First-principles data

With PBE, we obtain for orthorhombic potassium lithium arsenide KLi<sub>2</sub>As (Pmmn, no. 59) a theoretical E<sub>g</sub> of 0.69 eV.
With r2SCAN0, we obtain for elpasolite Cs2KScCl6 (Fm-3m) a theoretical E<sub>g</sub> of 6.77 eV.
Calculations on orthorhombic strontium calcium silicide SrCaSi (Pnma, no. 62) with evGW0 yield a theoretical E<sub>g</sub> of 1.06 eV.
With PBE, we obtain for monoclinic thallium silver iodide TlAgI<sub>4</sub> (C2, no. 5) a theoretical E<sub>g</sub> of 1.29 eV.
With r2SCAN, we obtain for WMo (Fd-3m) a theoretical E<sub>g</sub> of 0.00 eV.
Calculations on NaFe4S4 (Cmmm) with HSE06 yield a theoretical E<sub>g</sub> of 0.78 eV.
Calculations on Na2S (P63/mmc) with HSE06 yield a theoretical E<sub>g</sub> of 2.74 eV.
With r2SCAN, we obtain for monoclinic cobalt vanadium oxide CoVO<sub>4</sub> (P2/c, no. 13) (spin-restricted) a theoretical E<sub>g</sub> of 0.09 eV.
With optB86b-vdW, we obtain for monoclinic ZrH<sub>2</sub>I<sub>2</sub> (C2/m, no. 12) a theoretical E<sub>g</sub> of 1.54 eV.
Calculations on Li2SiF6 (P312) with PBE yield a theoretical E<sub>g</sub> of 8.03 eV.
Calculations on BOBr (P63/m) with r2SCAN yield a theoretical E<sub>g</sub> of 5.42 eV.
With HSE06, we obtain for orthorhombic barium silver tin selenide BaAg<sub>2</sub>SnSe<sub>4</sub> (I222, no. 23) a theoretical E<sub>g</sub> of 0.97 eV. Experiment gives it a band gap of 1.42 eV (298 K, diffuse reflectance).
With PBE, we obtain for rhombohedral lanthanum uranium nitride LaUN<sub>2</sub> (R-3m, no. 166) a theoretical E<sub>g</sub> of 0.00 eV.
With an optimally tuned hybrid with spin-orbit coupling, we obtain for trigonal Ga<sub>2</sub>AsP (P3m1, no. 156) a theoretical E<sub>g</sub> of 1.62 eV. Experimentally, Ga2AsP (alloy, F-43m) has a band gap of 2.0 eV (300 K).
With HSE06, we obtain for tetragonal sodium nickel sulfide Na<sub>5</sub>NiS<sub>4</sub> (I-42m, no. 121) a theoretical E<sub>g</sub> of 1.65 eV.
With HSE06, we obtain for RbTiCuAs2 (I-4m2) a theoretical E<sub>g</sub> of 1.03 eV.
With HSE06, we obtain for TlSiI3 (Pna21) a theoretical E<sub>g</sub> of 1.69 eV.
With r2SCAN, we obtain for orthorhombic gadolinium osmium boride GdOs<sub>2</sub>B<sub>2</sub> (Fddd, no. 70) a theoretical E<sub>g</sub> of 0.00 eV.
With r2SCAN+D4, we obtain for monoclinic C<sub>4</sub>H<sub>8</sub>N<sub>2</sub>S<sub>2</sub> (C2/c, no. 15) a theoretical E<sub>g</sub> of 3.83 eV.
With HSEsol, we obtain for orthorhombic rubidium thorium selenide RbTh<sub>2</sub>Se<sub>6</sub> (Immm, no. 71) a theoretical E<sub>g</sub> of 0.00 eV.
Calculations on Ba2AgCoS4 (P21/m) with r2SCAN+rVV10 yield a theoretical E<sub>g</sub> of 0.00 eV.
Calculations on rhombohedral KBBF (KBe<sub>2</sub>(BO<sub>3</sub>)F<sub>2</sub>) (R32, no. 155) with HSE06 yield a theoretical E<sub>g</sub> of 8.14 eV. Experimentally, it has an optical gap of 8.43 eV (UV absorption edge).
With PBE, we obtain for orthorhombic triiron boride (Fe<sub>3</sub>B) (Cmcm, no. 63) a theoretical E<sub>g</sub> of 0.00 eV.
Calculations on monoclinic K<sub>3</sub>BP<sub>2</sub> (C2/c, no. 15) with HSE06 yield a theoretical E<sub>g</sub> of 2.35 eV.
With r2SCAN+rVV10, we obtain for orthorhombic barium gadolinium thorium arsenide BaGdTh<sub>2</sub>As<sub>4</sub> (Imma, no. 74) a theoretical E<sub>g</sub> of 0.00 eV.
Calculations on orthorhombic Ca<sub>4</sub>SiSBr<sub>2</sub> (Imma, no. 74) with HSE06 yield a theoretical E<sub>g</sub> of 0.51 eV.
With HSE06, we obtain for Sr2CaWO6 (C2/m) a theoretical E<sub>g</sub> of 4.55 eV. When Sr2CaWO6 (P21/c) is measured, the band gap is 3.6 eV (powder, diffuse reflectance).
Calculations on orthorhombic cesium niobium molybdenum oxide CsNbMoO<sub>6</sub> (Ima2, no. 46) with an optimally tuned hybrid with spin-orbit coupling yield a theoretical E<sub>g</sub> of 4.43 eV.
Calculations on tetragonal Cs<sub>2</sub>Tl<sub>3</sub>I<sub>6</sub>Br (P4mm, no. 99) with r2SCAN+rVV10 yield a theoretical E<sub>g</sub> of 0.90 eV.
With HSEsol, we obtain for monoclinic Rb<sub>3</sub>BP<sub>2</sub> (C2/c, no. 15) a theoretical E<sub>g</sub> of 2.36 eV.
With HSE06, we obtain for cubic rubidium mercury chloride Rb<sub>3</sub>HgCl<sub>5</sub> (Fm-3m, no. 225) a theoretical E<sub>g</sub> of 4.15 eV.
Calculations on K2Na8O5 (R-3m) with HSE06 yield a theoretical E<sub>g</sub> of 2.60 eV.